Task: estimate the PET-MAD-S 1.6 (machine-learned potential) result for CsRb3Cd2Sn2 (Pm).
Answer: bulk modulus 12 GPa

Q: What does r2SCAN+D3(BJ) give for a P_Se center (site 4 of 4) in NbMoS₂Se₂ (No. 6) (site fraction 1/8)?
A: The density of states within about 0.4 eV of the Fermi level is 0.350 states/eV per atom.

Q: What does DFT-PBEsol give for the (001) surface of Cs2Po5 (C2/m) (5.3 Å film)?
A: The ionization potential is 3.22 eV.

Task: estimate the r2SCAN+SOC result for the (112̄0) face of InGaAs₂ (No. 166) (film thickness 5.8 Å) (remark: doubtful: it includes the strain energy of another functional's geometry).
Answer: surface energy 0.58 J/m2

Task: estimate the GAM result for chalcopyrite AgAlSe2 (I-42d).
Answer: calculated band gap 1.32 eV
Measurements on it find a band gap of 2.55 eV.

Task: estimate the DFT (LDA) result for a neutral Vac_Mo center in V₂Mo₂Al₃ (No. 166) (periodic cell with 28 atoms).
Answer: density of states within about 0.4 eV of the Fermi level 0.663 states/eV per atom

Q: What does DFT-r2SCAN give for AcCdAsO (No. 129)?
A: The electron effective mass is 0.17 m_e.

Task: estimate the DFT-r2SCAN result for a neutral Zn vacancy in CoPd6Zn (P4/mmm) (32-atom cell).
Answer: mean outward shift of the defect site's first shell of neighbours -0.011 Å and largest shift of a host atom 0.017 Å

Task: estimate the DFT (LDA) result for Ga substituting for Si (site 4 of 7) in GeSi7C7Sn (P3m1) (1 in 21) (remark: doubtful: it includes the strain energy of another functional's geometry).
Answer: substitution energy -0.57 eV

Q: What does DFT-r2SCAN give for the (101̄0) face of Ca₃NiIn₃Ge₂ (No. 189) (film thickness 12.6 Å)?
A: The mean distance to the nearest neighbour is 2.868 Å, the distance between the film's outermost nuclei is 11.45 Å and the shortest distance between two atoms is 2.782 Å.

Q: What does r2SCAN+rVV10 give for a Zn_Pt center in PtNiAl₂ (No. 119) (site fraction 1/9)?
A: The substitution energy is 1.71 eV.

Q: What does HISS give for Ni substituting for Mn in CaMn4Al8 (I4/mmm) (12.5% Ni)?
A: The density of states within about 0.4 eV of the Fermi level is 0.304 states/eV per atom, the spin polarisation near the Fermi level is -34.14 %, the net spin moment of the cell is 26.09 μB and the largest spin moment on one atom is 4.073 μB.

Q: What does DFT-PBEsol give for a neutral V_S center (site 6 of 6) in Zn₇S₆Te (No. 160) (42-atom supercell, referenced to the pure elements)?
A: The formation energy is 3.50 eV.

Q: What does DFT-r2SCAN give for a Sb_Sn center (next to 2 Ge and 2 Sn) in Sn₂GeSi (No. 24) (site fraction 1/16)?
A: The lattice constant a is 6.090 Å, the lattice constant b is 6.103 Å, the lattice constant c is 12.03 Å, the mean distance from the doped site to its 4 nearest neighbours is 2.795 Å and the change in volume per atom is 0.692 %.

Task: estimate the vdW-DF3-opt1 result for a neutral Cu vacancy (16-fold site) in Cu5Sn (F-43m) (24-atom cell, Cu-rich) (remark: doubtful: it includes the strain energy of another functional's geometry).
Answer: formation energy 0.46 eV

Task: estimate the DFT-r2SCAN result for a neutral V_Zn center in Sc₅Pd₄Zn (No. 123) (40-atom supercell, referenced to the pure elements).
Answer: formation energy 1.46 eV

Task: estimate the DFT-r2SCAN result for a neutral Y_Pt center in YRhPt₂ (No. 123) (periodic cell with 32 atoms).
Answer: mean outward shift of the defect site's first shell of neighbours 0.062 Å and largest shift of a host atom 0.194 Å

Q: What does DFT-HSE06 give for the (100) face of Hg₅S₃Se₂ (No. 5) (film thickness 9.5 Å)?
A: The ionization potential is 6.30 eV.

Q: What does DFT-PBEsol give for a neutral V_Ge center (site 6 of 8) in Ti₂PtPdGe₂ (No. 6) (48-atom supercell, referenced to the pure elements)?
A: The formation energy is 4.14 eV.

Task: estimate the r2SCAN+SOC result for a Ta_V center in tetragonal VIr (site fraction 1/16).
Answer: density of states within about 0.4 eV of the Fermi level 1.002 states/eV per atom

Task: estimate the DFT-PBEsol result for the (001) face of TaNbC₂ (No. 141) (film thickness 4.4 Å) (remark: doubtful).
Answer: work function 3.38 eV

Q: What does DFT-r2SCAN give for the (100) face of ZrTiN (No. 31) (film thickness 7.9 Å)?
A: The surface energy is 2.39 J/m2.

Q: What does DFT-PBEsol give for SnPt₂STe₄Se (No. 8) (remark: doubtful)?
A: The lattice constant c is 5.384 Å.

Task: estimate the MACE-MPA-0 (machine-learned potential) result for Y₄In₃GaAl₈ (No. 139).
Answer: shear modulus (Hill average) 44.26 GPa, Young's modulus (Hill average) 108.0 GPa, highest zone-centre vibration of the computed cell 251.3 cm⁻¹, energy of mixing from YGaAl2 and YInAl2 in the P4/mmm structure 2.823 meV/atom, Poisson's ratio (Hill average) 0.220 and longitudinal speed of sound in a polycrystal 5.010 km/s